- CrAu5 (P4/mmm, #123): PBEsol (remark: not the ground state) density of electronic states g(E) within roughly 0.2 eV on either side of the Fermi level 0.638 states/eV per atom, spin polarization near the Fermi level 43.15 %, G_Hill 30.68 GPa, modulus of elasticity (Hill average) 86.46 GPa, elastic modulus C11 192.3 GPa, elastic modulus C12 131.4 GPa
- CaPtPb2O6 (Cmmm, #65): r2SCAN length of lattice vector a 7.566 Å, b 10.69 Å, c lattice constant 3.489 Å, density ρ 8.776 g/cc, nearest-neighbor distance averaged over all atoms 2.100 Å, distance from lead to the closest atom in its first coordination shell 2.169 Å
- antifluorite Li2Te (Fm-3m): PBEsol+D3(BJ) atomic volume 21.2 Å³/atom [observed: volume 22.93 Å³/atom (diffraction)]
- Ca2LaS3 (P-3m1, #164): WC density of electronic states g(E) within roughly 0.2 eV on either side of the Fermi level 0.285 states/eV per atom